DFT results

At the HSE12s level, Ta$_{2}$NbRu$_{3}$Ni$_{3}$Cu$_{3}$ [P-1] shows an atomic volume of 13.1 Å3/atom.
According to mBEEF, Al$_{5}$P$_{2}$AsN$_{2}$ [I-4m2] has a calculated direct gap E$_{g}$,dir of 2.266 eV.
At the r²SCAN level, Fe$_{2}$CoGe [P4/mmm] (under biaxial strain of +1% in the (100) plane, other dimensions fixed) shows a mean nearest-neighbour (NN) spacing of 2.565 Å, a shortest Fe–neighbor distance in the first coordination shell of 2.565 Å and a longest Fe–neighbour distance in the first coordination sphere of 2.631 Å.
At the rMGGAC level, SrLa2S2F4 [I4/mmm] (+1% biaxial strain in the (001) plane) shows a calculated direct gap E$_{g}$,dir of 2.503 eV.
According to r²SCAN, GaAl$_{3}$As$_{3}$Bi [Pmm2] has a formation energy of -0.38 eV/atom.
At the HSE level, Ti$_{3}$Pt$_{3}$Ge$_{2}$Si [P3m1] shows a calculated band gap E$_{g}$ of 1.65 eV.
At the r2SCAN+D3(BJ) level, Zr$_{3}$S$_{5}$Te [P3m1] (at p = 3 GPa) shows a relative volume variation of -7.065 %.
According to SevenNet-0 (machine-learned potential), LaNiAs [I4$_{1}$md] (lattice fixed to that of LaPtAs) has a min. optical phonon freq. at Γ (imag. as negative) of 47.81 cm⁻¹.
At the HSE level, CdHgMg$_{4}$S$_{6}$ [P3m1] shows a min. optical phonon freq. at Γ (imag. as negative) of 28.76 cm⁻¹.
According to MS1, TlHf2N [P6_3/mmc] has a density of electronic states g(E) within roughly 0.2 eV on either side of the Fermi level of 0.384 states/eV per atom.
At the GGA-PBEsol level, Mg$_{2}$ZnSeTe$_{2}$ [I-4m2] shows a formation energy of -0.79 eV/atom.
At the HSE level, ordered Sn$_{0.5}$Si$_{0.5}$O$_{2}$ [Pmmm] shows a min. optical phonon freq. at Γ (imag. as negative) of -238.9 cm⁻¹.
According to GGA-PBEsol, MnCo$_{2}$Ge [Fm-3m] (at p = 5 GPa) has an atomic volume of 11.1 Å3/atom.
At the r2SCAN-L level, Y$_{4}$RuNi$_{3}$ [P4/mmm] shows an atomic volume of 19.3 Å3/atom.
According to PET-OMat-S (machine-learned potential), Zn2HgBeS4 [I-42m] (remark: without LO-TO splitting) has an ω$_{max}$(Γ) of 516 cm⁻¹.
At the GGA-PBEsol level, Zn3In2O6 [R3m] shows an atomic volume of 12.7 Å3/atom.
At the vdW-DF-cx level, IrO2 [P42/mnm] shows a density of electronic states g(E) within roughly 0.2 eV on either side of the Fermi level of 0.482 states/eV per atom.
At the GGA-PBEsol level, LaCuAlSi$_{2}$ [I4mm] shows an elastic tensor component C$_{33}$ of 169.4 GPa, an elastic tensor component C$_{44}$ of 72.96 GPa, a free-carrier plasma energy averaged over all directions of 5.026 eV, a basal-plane Drude plasma energy ħω_p of 5.773 eV, a ħω_p,c of 3.021 eV and a ρ × λ (directional average) of 17.99 10⁻¹⁶ Ω m².
At the HSE level, MgIn$_{2}$Se$_{4}$ [I-42m] (biaxially strained by -0.8% in the (110) plane) (remark: without LO-TO splitting) shows an ω$_{max}$(Γ) of 285 cm⁻¹.
At the r²SCAN level, tetragonal LaVO4 [I41/amd] (remark: without LO-TO splitting) shows an ω$_{max}$(Γ) of 884 cm⁻¹. Experimentally, LaVO4 (P21/c) has a highest zone-centre phonon of 882 cm⁻¹ (single crystal, polarized Raman).
According to r²SCAN, CdScAu2Si2 [P-6m2] has a ρ$_{calc}$ of 9.306 g cm⁻³, a mean nearest-neighbour (NN) spacing of 2.616 Å, a unit-cell edge length a of 4.210 Å, a c-axis length of 7.063 Å and an avg. NN distance at the Cd site (14 neighbors) of 3.159 Å.
According to r²SCAN, HfCuP [P-6m2] has an incompressibility of 175 GPa.
According to r²SCAN, Te$_{4}$O$_{4}$SeS$_{3}$ [Cm] (remark: doubtful: it includes the strain energy of another functional's geometry) has an alloy formation enthalpy from the P21/m parent compounds TeOSe and TeOS of 1.182 meV/atom.
According to GGA-PBEsol, Mg$_{3}$Rh$_{2}$Au [Cmmm] has a min. optical phonon freq. at Γ (imag. as negative) of 72.92 cm⁻¹, an electron-phonon interaction constant lambda of 0.103 and an electron mean free path at 300 K of 35.76 nm.